Computed values

## LaCrGe3 (P63/mmc, #194)
LDA results
near-Fermi-level density of states (DOS, window half-width ≈ 0.2 eV): 0.373 states/eV per atom
spin polarization near E_F: -46.34 %
largest atomic spin magnetic moment: 1.236 Bohr magnetons
measured: ordered moment = 1.22 μB (for Cr, by neutron diffraction)